BaZnO2 in P3121, -1% uniaxial strain along [0001]; WC; hole mass (harmonic mean over directions): 2.876 m_e
NaBaHgBi in F-43m, +1.5% biaxial strain in the (111) plane; r2SCAN (remark: doubtful); hole mass (harmonic mean over directions): 0.775 m_e
SiSe2 in P-3m1, +2.25% biaxial strain in the (0001) plane, other dimensions held; PBEsol+D3(BJ); hole mass (harmonic mean over directions): 0.477 m_e
ordered CdHf0.5Ti0.5O3 in R3, no. 146, ε_[0001] = -1.5%, uniaxial; r2SCAN (remark: doubtful); hole mass (harmonic mean over directions): 1.444 m_e
3R-MoSe2, ε_[0001] = +1%, uniaxial; rev-vdW-DF2; hole mass (harmonic mean over directions): 1.013 m_e; energy relative to the unstrained cell: 0.158 meV/atom; uniaxial stress, positive in tension: 0.393 GPa; vs observed: MoSe2 (P63/mmc): hole mass = 0.6 m_e (monolayer, 80 K, micro-ARPES)
Pb4Sb6S13 in P1, at 1.5 GPa; r2SCAN+rVV10; hole mass (harmonic mean over directions): 1.086 m_e
CaCdC2O6 in R-3; PBEsol; hole mass (harmonic mean over directions): 1.956 m_e
C14H14NiO16 in P-1, no. 2; OFR2 (remark: doubtful); hole mass (harmonic mean over directions): 9.052 m_e
C5N4 in R3c, +2% biaxial strain in the (11-20) plane; r2SCAN+D3(BJ) (remark: doubtful: two programs disagree under rev-vdW-DF2); hole mass (harmonic mean over directions): 2.865 m_e
Mg2PbSe2Te in Cmc21, on the lattice of Mg2CdSe2Te; LAK; hole mass (harmonic mean over directions): 0.839 m_e
CsScMnI6 in P312; r2SCAN (remark: doubtful); hole mass (harmonic mean over directions): 3.140 m_e
SiC in P3m1, no. 156, (11-20) biaxial strain, ε = -2%; LDA; hole mass (harmonic mean over directions): 0.586 m_e; vs observed: unstrained SiC (4H, P63mc): hole mass = 1 m_e (300 K)
Sr2NiWO6 in I4/m, no. 87, ε_[001] = -1%, uniaxial; r2SCAN (remark: doubtful); hole mass (harmonic mean over directions): 0.710 m_e
GaS in R-3m, no. 166, ε_[11-20] = +2.4%, uniaxial; r2SCAN+D3(BJ); hole mass (harmonic mean over directions): 0.449 m_e; energy relative to the unstrained cell: 3.927 meV/atom; uniaxial stress, positive in tension: 2.434 GPa
SbTlF6 in R-3, no. 148; r2SCAN (remark: doubtful); hole mass (harmonic mean over directions): 8.125 m_e
Ca3Al3Sn2NbO14 in P321; HSE06 (remark: doubtful); hole mass (harmonic mean over directions): 2.532 m_e